According to PBE+D3, a 2D form of tetragonal Bi1 Ca1 F1 S2 [P4/nmm] (number of layers: 1) has an electron affinity χ of 4.21 eV. According to PBE0@PBE, a (11-20) slab of rhombohedral CaCN2 (calcium carbodiimide) [R-3m] (t_film = 5.6 Å) has an electron affinity χ of 1.03 eV. According to SCAN, a (11-20) slab of rhombohedral Al4 Ga1 P5 [R3m] (t_film = 5.8 Å) has an electron affinity χ of 5.13 eV. At the RPBE level, a (1 0 0) slab of orthorhombic Cd1 Te2 Zn1 [Pmn21] (t_film = 9.0 Å) shows an electron affinity χ of 3.41 eV. According to DFT (PBEsol), a (0 0 1) slab of monoclinic YNbO4 (yttrium orthoniobate) [P2/c] (t_film = 7.9 Å) has an electron affinity χ of 3.64 eV. According to DFT (PBEsol), the (001) surface of rutile SnO2 [P42/mnm] (4.8 Å film) has an electron affinity χ of 5.75 eV. In the lab, SnO2 (rutile, P42/mnm) shows an electron affinity of 4.5 eV (approximate, from conduction band minimum versus vacuum). According to DFT (PBE), a (0 1 0) slab of monoclinic Al1 Ga5 P6 [Cm] (t_film = 17.3 Å) has an electron affinity χ of 4.34 eV. According to HSE06@PBE, a (1 1 0) slab of GaP (gallium(III) phosphide) (t_film = 7.7 Å) has an electron affinity χ of 3.94 eV. In the lab, it shows an electron affinity of 3.74 eV ((110) face, photoemission ionisation energy less the band gap).